{"compound": "beta-BaZn2As2", "space_group": "I4/mmm, #139", "expt.": "band gap = 0.23 eV (tetragonal ThCr2Si2-type (beta), ceramic, four-probe dc conductivity)", "method": "r2SCANh", "theoretical band gap Eg [eV]": 0.48}
{"compound": "Y3Au4Si4", "space_group": "Immm, #71", "method": "DFT-r2SCAN", "heat of formation [eV per atom]": -0.75}
{"compound": "LaAuO3", "space_group": "Ama2, #40", "method": "DFT-r2SCAN", "total magnetic moment per atom [Bohr magnetons per atom]": 0.00}
{"compound": "Cu4TiSe4", "space_group": "P-43m", "method": "DFT-r2SCAN", "heat of formation [eV per atom]": -0.58}
{"compound": "AgCO3", "space_group": "Ama2, #40", "method": "rev-vdW-DF2", "heat of formation [eV per atom]": -0.85}
{"compound": "NaWO3", "space_group": "Im-3, #204", "expt.": "NaWO3 (Pm-3m): volume = 11.50 Å³/atom (diffraction)", "method": "DFT-r2SCAN", "V/N [Å³ per atom]": 11.5}
{"compound": "Zr3NiAl3Si2", "space_group": "P-62m, #189", "method": "DFT-r2SCAN", "V/N [Å³ per atom]": 16.4}
{"compound": "Cs3Sb2I6Cl3", "space_group": "P-3m1, #164", "method": "HSEsol", "heat of formation [eV per atom]": -1.15}
{"compound": "1T-TiTe2", "space_group": "P-3m1", "expt.": "volume = 26.76 Å³/atom (diffraction)", "method": "DFT-r2SCAN", "V/N [Å³ per atom]": 28.8}
{"compound": "Ca2IrH5", "space_group": "P4/nmm", "expt.": "Ca2IrH5 (fluorite-type metal lattice, Fm-3m): density = 4.8 g/cm³", "method": "DFT-r2SCAN", "density [g/cc]": 4.90, "energy above the lowest-energy combination of other phases [meV atom⁻¹]": -58, "cohesive energy Ec [eV per atom]": 3.59}
{"compound": "calcium carbonate", "space_group": "P3221, #154", "system": "gap: HSE06, wavelength: 589, thickness: 500", "expt.": "CaCO3 (calcite): refractive index = 1.658 (at 589 nm, one index of a birefringent crystal); CaCO3 (calcite, R-3c): size of the birefringence = 0.17 (visible)", "method": "r2SCAN with independent particles and HSE06's gap, at long wavelengths", "independent-particle refractive index in the long-wavelength limit": 1.64, "static birefringence Δn (IPA)": 0.117}
{"compound": "MnCrAsO6", "space_group": "P312, #149", "method": "DFT-r2SCAN", "density [g/cc]": 5.47, "energy above the lowest-energy combination of other phases [meV atom⁻¹]": 19, "cohesive energy Ec [eV per atom]": 4.81}